| formula | space group | case | theory | remark | result | lab value |
|---|---|---|---|---|---|---|
| Pb2Zn3F12 | R-3 | - | r2SCAN+rVV10 | - | computed Eg (direct) 1.86 eV | - |
| RuBe | Pm-3m | - | DFT-PBE | - | mass per unit volume 8.47 g/cm3; formation energy ΔEcp relative to the most competing phases 81 meV atom⁻¹; E_coh per atom 5.40 eV/atom; N(EF) 0.95 per eV per atom | - |
| Na3ScTiS5 | Cm | - | vdW-DF3-opt2 | - | net spin moment 0.0 μ_B/atom | - |
| ScMoB4 | R-3m | - | DFT (r2SCAN) | - | V/N 9 A^3/atom | - |
| YCuAl | P-62m | - | DFT (r2SCAN) | - | rigidity modulus 46.9 GPa; modulus of elasticity 120 GPa | - |
| AlGe2O5(OH) | Pnma | gap: G0W0, wavelength: 589, thickness: 500 | r2SCAN with independent particles and G0W0's gap, where absorption reaches 1 per μm | 0.60 eV above the gap | photon energy at which the absorption coefficient reaches 1 μm⁻¹ 6.02 eV | - |
| NaInS2 | I4_1/amd | - | hybrid DFT (HSE06) | - | computed Eg (direct) 2.73 eV | - |
| Mg2ZrBr6 | P3m1 | - | DFT (r2SCAN) | - | V/N 27 A^3/atom | - |
| Sc2HfWOs2 | P4/mmm | - | DFT (r2SCAN) | - | ΔHf -0.2 eV/atom | - |
| K4Cr3F12 | P4/mmm | - | r2SCAN+U | - | maximum local magnetic moment 3.15 Bohr magnetons; μ0M 0.17 T; energy change from FM to the most stable non-FM ordering -7 meV per magnetic atom | - |
| CuZrF6 | I4/m | - | constrained RPA (on PBEsol's bands without spin) | - | constrained-RPA on-site interaction U for the frontier d manifold 6.8 eV; cRPA Hund's coupling J for the frontier d bands 0.67 eV; cRPA U/W ratio of the frontier d bands 11.60; energy needed to transfer an electron from one ion to another, normalized by its orbitals' broadening from hopping 9.68 | - |
| AgZnF5 | P-1 | - | hybrid DFT (HSE06) | - | computed bandgap energy 2.2 eV | - |
| LuMoO4(OH) | P-1 | - | DFT (r2SCAN) | - | net spin moment 0.0 μ_B/atom | - |
| Sr2Ta2O7 | Cmcm | - | DFT (r2SCAN) | - | mass per unit volume 6.99 g/cm3; formation energy ΔEcp relative to the most competing phases -11 meV atom⁻¹; E_coh per atom 6.91 eV/atom | - |
| hexagonal Nb5Ge3 | - | - | DFT (r2SCAN) | - | V/N 17 A^3/atom | - |
| MoSi2-type Zr2Cu | - | - | the RPA on formation and cohesion (on PBEsol's orbitals) | from hcp Zr | formation energy from exact exchange plus RPA correlation (EXX+RPA) -0.15 eV/atom | formation enthalpy = -33 kJ/mol (by calorimetry) |